{"compound": "CsCl-type RuSc", "method": "B3LYP", "average volume per atom [Å3/atom]": 16.7, "observed": "volume = 16.43 Å³/atom (diffraction)"}
{"compound": "A15 GaMo3", "method": "HSEsol", "average volume per atom [Å3/atom]": 14.6, "observed": "volume = 15.06 Å³/atom (65 K, diffraction)"}
{"compound": "cesium antimonide Cs2Sb", "space_group": "Pnma, No. 62", "method": "r²SCAN+D4", "average volume per atom [Å3/atom]": 48.7, "observed": "volume = 46.27 Å³/atom (diffraction)"}
{"compound": "X2-Y2SiO5", "method": "DFT (PBEsol)", "average volume per atom [Å3/atom]": 13.2, "observed": "volume = 13.83 Å³/atom (diffraction)"}
{"compound": "tantalum nickel sulfide Ta2NiS5", "space_group": "Cmcm, No. 63", "method": "DFT (r2SCAN)", "average volume per atom [Å3/atom]": 20.7}
{"compound": "zincochromite (Cr2ZnO4)", "method": "HSE06+D3", "average volume per atom [Å3/atom]": 10.1, "observed": "volume = 10.32 Å³/atom (298 K, diffraction)"}
{"compound": "Pb5S2I6", "space_group": "C2/m", "method": "revTPSS", "average volume per atom [Å3/atom]": 36.6, "observed": "volume = 35.26 Å³/atom (diffraction)"}
{"compound": "CdI2-type GeI2", "space_group": "P-3m1, No. 164", "method": "r²SCAN0", "average volume per atom [Å3/atom]": 37.5, "observed": "GeI2 (P-6m2): volume = 32.94 Å³/atom (diffraction)"}